When D019 Mg₃Al is calculated with r2SCAN, the V/N is 20.5 A^3/atom. We ran PBEsol on Pt₅TlSi [P4/mmm, tetragonal] (under +2.25% of biaxial strain in the (001) plane (on the ordered crystal's own axes)) (remark: doubtful) and found that its electronic DOS in a window of about ±0.4 eV centered on the Fermi energy is 0.463 states/eV per atom. We ran PET-OMat-S (machine-learned potential) on In₂GaN₂As [Imm2, orthorhombic] and found that its V/N is 18.3 A^3/atom. We ran PBEsol on Pb substituting for Al in LaYAl2O6 [R32] (1 in 8) and found that its energy of substitution is 8.87 eV. When a slab cut parallel to the (110) plane of TiNiGe₂ (about 10 Å thick (on the ordered crystal's own axes), with Co for the outermost Ni) is calculated with PBE, the vacuum work function is 4.45 eV. When the (110) surface of antifluorite Mg2Sn [Fm-3m] (11.9 Å film) is calculated with PBE+D3(BJ), the vacuum work function is 3.90 eV. When Bi substituting for S in TaWSSe3 [P3m1] (1 in 4) is calculated with rev-vdW-DF2, the cell parameter a is 3.324 angstrom, the c-axis lattice parameter is 13.35 angstrom, the mean dopant–neighbour distance over the 3 closest atoms is 2.993 angstrom and the volume change per atom is 3.091 %. When the (001) surface of BaH2 [Pnma] (15.5 Å film) is calculated with HSEsol, the EA is 0.88 eV. When millerite-type NiSe is calculated with PBEsol, the V/N is 15.3 A^3/atom. In the lab, NiSe (P63/mmc) shows a volume of 15.55 Å³/atom (diffraction). We ran PBEsol on a (001)-oriented Cd₂P₃Cl surface [C2/c, monoclinic] (15.1 Å film) and found that its calculated band gap is 0.00 eV. In the lab, bulk Cd2P3Cl (C2/c) shows a band gap of 1.87 eV (powder). When Rb substituting for K in ordered K0.4Na0.6Br [I4/mmm] (substitution level 1/10) is calculated with PET-OMat-S (machine-learned potential), the energy of substitution is 0.14 eV. When a (112̄0)-oriented InGaAlAs₃ surface [P3m1, trigonal] (8.3 Å film) is calculated with HSE06, the EA is 3.69 eV. We ran r2SCAN on CoNiSi₄ [Pmmn, orthorhombic] and found that its V/N is 12.6 A^3/atom. We ran optB88-vdW on chlorine on the nitrogen site (ClN) (next to 2 Hf, 1 Ti and 3 Zr) in ordered Hf₀.₂₅Zr₀.₅Ti₀.₂₅N [P2/m, monoclinic] (1 in 16) and found that its electronic DOS in a window of about ±0.4 eV centered on the Fermi energy is 0.363 states/eV per atom. We ran PBE on SrIn₂Al₂ [Imm2, orthorhombic] and found that its cell parameter a is 4.629 angstrom, its lattice parameter b is 4.787 angstrom, its c-axis lattice parameter is 11.68 angstrom, its density is 4.763 g/cm³, its average distance from each atom to its closest neighbor is 2.901 angstrom and its minimum interatomic distance is 2.692 angstrom. When the (010) surface of BiSb3SeTe5 [Cm] (8.5 Å film) is calculated with PBE, the surface energy is 0.22 J/m². We ran r2SCAN on a neutral sodium-on-lutetium antisite defect (NaLu) in LuNaSSe [I4₁md, tetragonal] (32-atom cell) and found that its mean outward displacement of first-shell atoms from the defect site is 0.110 angstrom and its maximum displacement of a host atom from its unrelaxed position is 0.185 angstrom. We ran PBE+D3(BJ) on a neutral native sulfur interstitial (Sᵢ) in ordered MoS₀.₅Se₁.₅ [P3̄m1, trigonal] (36-atom cell, from the pure elements) and found that its defect formation energy is 1.51 eV. When a neutral Li-on-Ga antisite in Li2AuGa [F-43m] (32-atom cell) is calculated with r2SCAN, the electronic DOS in a window of about ±0.4 eV centered on the Fermi energy is 0.280 states/eV per atom. When the (110) surface of zinc-blende CuCl [F-43m] (9.6 Å film) is calculated with PBE (remark: doubtful: the cells may differ in a second way, such as a distortion that only some of them made, so their differences needn't come from the stated change), the ionization potential (IP) is 5.22 eV. We ran PBEsol on antimony on the cobalt site (SbCo) in Li₂CoCl₄ [Cmmm, orthorhombic] (1 in 4) (remark: doubtful: the cells may be in different spin or electronic states, so their differences needn't come from the stated change) and found that its volume change per atom is 3.115 %. We ran LDA on a neutral vacant niobium site (VNb) in Nb₂CP MAX phase (32-atom cell, from the pure elements) (remark: doubtful: it includes the strain energy of another functional's geometry) and found that its defect formation energy is 4.31 eV. When BaSr₂Ti₃O₉ [P3̄m1, trigonal] is calculated with PBE, the cell parameter a is 5.615 angstrom and the c-axis lattice parameter is 6.870 angstrom. We ran MEAM (force field) on a (112̄0)-oriented NiPt surface [R3̄m, rhombohedral] (9.5 Å film) and found that its surface energy is 2.10 J/m².